Na₂EuTa₂O₇ in I4/mmm, #139 by r2SCAN => heat of formation -2.9 eV per atom
Nb3B3C in Cmcm by r2SCAN => heat of formation -0.8 eV per atom
double perovskite La₂MnCrO₆ by PBE => heat of formation -2.7 eV per atom
Fe₆Rh₂N in Cmmm, #65 by r2SCAN => heat of formation -0.1 eV per atom
molybdenum ditelluride in R3̄m, #166 by r²SCAN+rVV10 => heat of formation -0.3 eV per atom [experimental value: MoTe2 (P21/m): formation enthalpy -84 kJ/mol (powder, 298.15 K, quoted from O'Hare and Hope)]
LaPtSb in F4̄3m, #216 by r2SCAN => heat of formation -1.3 eV per atom
Os2B in P63/mmc, no spin by r2SCAN => heat of formation -0.1 eV per atom
MnNiP2 in P21/m by r²SCAN+rVV10 => heat of formation -0.5 eV per atom
Hf9Re4Sn in P63/mmc by r2SCAN => heat of formation -0.3 eV per atom
NaBaBi in P-62m by r²SCAN+rVV10 => heat of formation -1.0 eV per atom
Ca₃Pr₆Cu₂Bi₉ in P3̄, #147 by PBE => heat of formation -0.8 eV per atom
CsCuTeSe₂ in C2/c, #15 by r²SCAN+rVV10 => heat of formation -0.5 eV per atom